Simulation summary

When CoPd3 (R-3m) is calculated with HSE, the magnetic moment is 0.74 μ_B/atom. In the lab, CoPd3 (phase not stated) shows a saturation moment per atom of 0.84 μB.

We ran r²SCAN on Sr2BiSbO6 (#148) and found that its energy at which optical absorption first reaches 10 per micrometre is 3.413 eV, its reflectivity at 589 nm is 14.92 %, its n at 589 nm is 2.259, its Im(ñ) at 589 nm is 0.000, its n at 193 nm is 2.053 and its Im(ñ) at 193 nm is 0.867.

We ran GGA-PBEsol on Na2VS2F (#12) (strained +2.25% in shear between [010] and [100]) and found that its magnetic moment is 0.00 μ_B/atom.

When Pt2Se3 (#166) (-3% (0001) biaxial strain) is calculated with rev-vdW-DF2, the calculated band-gap energy is 0.00 eV.

We ran r²SCAN+SOC on VPtS2Se2 (#6) and found that its magnetic moment is 0.19 μ_B/atom.

We ran r²SCAN on NiAs-type AlAs (P63/mmc) and found that its a is 3.752 Å, its cell parameter along the c axis is 5.929 Å, its calculated density is 4.683 g/cm^3 and its mean nearest-neighbour distance is 2.625 Å. Experimentally, AlAs (phase not stated) has a density of 3760 kg/m³ (4 K).

We ran PBEsol+D3 on Mg3Cd3S4Se2 (P3m1) (-3% biaxial strain in the (0001) plane) and found that its calculated minimum direct energy gap is 1.287 eV.

We ran SevenNet-l3i5 (machine-learned potential) on Ti3Mn5Co3Zn (P3m1) and found that its lowest Γ-point phonon frequency excluding acoustic modes (imaginary reported as negative) is 57.84 cm⁻¹.

We ran rVV10 on C2H6Cl2SSe (P21) and found that its V/N is 14.0 Å3/atom. Experimentally, C2H6Cl2SSe (P21) has a volume of 13.97 Å³/atom (100 K, diffraction).

We ran r²SCAN on V6PtAl (#200) and found that its a is 4.781 Å, its calculated density is 8.017 g/cm^3 and its mean nearest-neighbour distance is 2.452 Å.

We ran DD-RSH-CAM on CSe2 (P42/mnm) and found that its calculated band-gap energy is 4.19 eV.

We ran LDA on Ru6Al4SiGe (#12) (-1% strain applied along the [100] axis) and found that its mean density of states in a window of roughly ±0.4 eV centred on EF is 0.565 states/eV per atom.